DFT results

silica (space group Cc), +4.5% shear deformation between [010] and [001]
functional: DD-RSH-CAM
calculated lowest direct band-gap energy E_dir: 10.87 eV
observed: unstrained SiO2 (P42/mnm): optical gap 8.75 eV (single crystal, 290 K, optical absorption threshold)

ZnTlN3O6 (space group R3)
functional: DD-RSH-CAM
calculated lowest direct band-gap energy E_dir: 5.958 eV

MgCdZn4Se6 (space group P3m1)
functional: GLLB-SC
calculated lowest direct band-gap energy E_dir: 1.891 eV

Mg2Hg5STe6 (space group Cm)
functional: PBE0-1/3
calculated lowest direct band-gap energy E_dir: 1.741 eV

C4H9PO4Se (space group Pc), pressure: 4 GPa
functional: DD-r2SCANH
calculated lowest direct band-gap energy E_dir: 6.761 eV

Ba2Sr2Se3Te (space group Pmmm), -2% biaxial strain in the (001) plane
functional: r²SCAN
calculated lowest direct band-gap energy E_dir: 2.104 eV

YInPb2O7 (space group Imma)
functional: HSE
calculated lowest direct band-gap energy E_dir: 1.558 eV
direction-averaged hole mass mh (harmonic mean): 0.894 m0

Li2ZnTi3O8 (space group P213), -0.8% biaxial strain in the (001) plane
functional: HSE
calculated lowest direct band-gap energy E_dir: 4.934 eV

Mg2Zn4Se4TeS (space group Cm)
functional: DFT-LDA
calculated lowest direct band-gap energy E_dir: 1.482 eV

Al4GeSb2Se (space group I-42m)
functional: HSE
calculated lowest direct band-gap energy E_dir: 1.376 eV
direction-averaged hole mass mh (harmonic mean): 0.230 m0

chalcopyrite zinc silicon phosphide (space group I-42d), +1.6% biaxial strain in (001), no Poisson relaxation
functional: r2SCAN50
calculated lowest direct band-gap energy E_dir: 4.053 eV
observed: unstrained ZnSiP2 (I-42d): smallest direct gap 2.96 eV (300 K, electroreflectance)

strontium trisulfide (space group Aea2), biaxial ε∥ = -2.4%, (001) plane
functional: B3LYP
calculated lowest direct band-gap energy E_dir: 2.661 eV

CdHgZn6Te8 (space group Cm), +3% uniaxial strain along [010], other dimensions held
functional: HSE
calculated lowest direct band-gap energy E_dir: 1.390 eV

gallium oxybromide (space group Pmmn)
functional: DSH
calculated lowest direct band-gap energy E_dir: 5.351 eV

NaZn4As3 (space group R-3m), under uniaxial strain of -0.8% in the [11-20] direction
functional: HSE
calculated lowest direct band-gap energy E_dir: 0.823 eV
strain energy Es: 0.659 meV/atom
longitudinal stress in uniaxial tension (+) or compression (−): -0.858 GPa

Li8SnPbO8 (space group Amm2)
functional: evGW@r2SCAN
calculated lowest direct band-gap energy E_dir: 4.871 eV

SnO (space group Pmn21), -0.5% biaxial strain in the (100) plane
functional: rev-vdW-DF2
calculated lowest direct band-gap energy E_dir: 2.045 eV
observed: unstrained SnO (P4/nmm): smallest direct gap 2.27 eV

Zn4AlGaO7 (space group P63/mmc), biaxial ε∥ = -3%, (0001) plane
functional: LC-ωPBE
calculated lowest direct band-gap energy E_dir: 8.703 eV

trimethylamine borane (space group R3m), pressure: 3 GPa
functional: evGW@r2SCAN
calculated lowest direct band-gap energy E_dir: 10.93 eV

C10H10Br2N2Pd (space group C2/m), biaxial ε∥ = -3%, (100) plane
functional: DFT-LDA
calculated lowest direct band-gap energy E_dir: 2.041 eV

hexagonal Al4SiC4, pressure: 4.5 GPa
functional: GLLB-SC
calculated lowest direct band-gap energy E_dir: 3.022 eV
observed: Al4SiC4 (hexagonal wurtzite-type Al4SiC4, P63mc) at ambient pressure: smallest direct gap 3.2 eV (phase modulated spectroscopic ellipsometry)

In2SiO5 (space group Pnma), in the Y2SiO5 lattice
functional: HSE
calculated lowest direct band-gap energy E_dir: 3.227 eV

β-Si3N4 (space group P63/m)
functional: PBEsol+D3(BJ)
calculated lowest direct band-gap energy E_dir: 4.380 eV
observed: Si3N4 (cubic spinel, Fd-3m): band gap 4.8 eV (powder, soft X-ray absorption and emission spectroscopy)

Fr2AsOF5 (space group I4mm), under uniaxial strain of -2.4% in the [110] direction
functional: HSE
calculated lowest direct band-gap energy E_dir: 5.268 eV

MgTiIrGa (space group F-43m)
functional: HSE
calculated lowest direct band-gap energy E_dir: 1.737 eV
direction-averaged hole mass mh (harmonic mean): 0.606 m0

Rb3CoH6 (space group Fm-3m)
functional: MS2
calculated lowest direct band-gap energy E_dir: 3.059 eV

Rb2Au2SeS5 (space group C2), on the lattice of K2Au2SeS5
functional: revM11
calculated lowest direct band-gap energy E_dir: 7.733 eV

cesium silver bismuth chloride double perovskite, biaxial ε∥ = -1.5%, (001) plane
functional: vdW-DF-C09
calculated lowest direct band-gap energy E_dir: 2.667 eV

Na4BaAs2 (space group R-3m), biaxial ε∥ = +3%, (10-10) plane
functional: HSE
calculated lowest direct band-gap energy E_dir: 0.993 eV
direction-averaged hole mass mh (harmonic mean): 0.320 m0
strain energy Es: 8.038 meV/atom
direction-averaged in-plane stress σip (positive for tension): 1.511 GPa

ordered Sc0.5Ga0.5N (space group Cm)
functional: B3LYP
calculated lowest direct band-gap energy E_dir: 2.450 eV

NaCaIrH6 (space group P4/nmm), biaxial ε∥ = +0.8%, (001) plane
functional: DD-RSH-CAM
calculated lowest direct band-gap energy E_dir: 6.215 eV

ZrSnS4 (space group P-4m2)
functional: evGW@r2SCAN
calculated lowest direct band-gap energy E_dir: 2.143 eV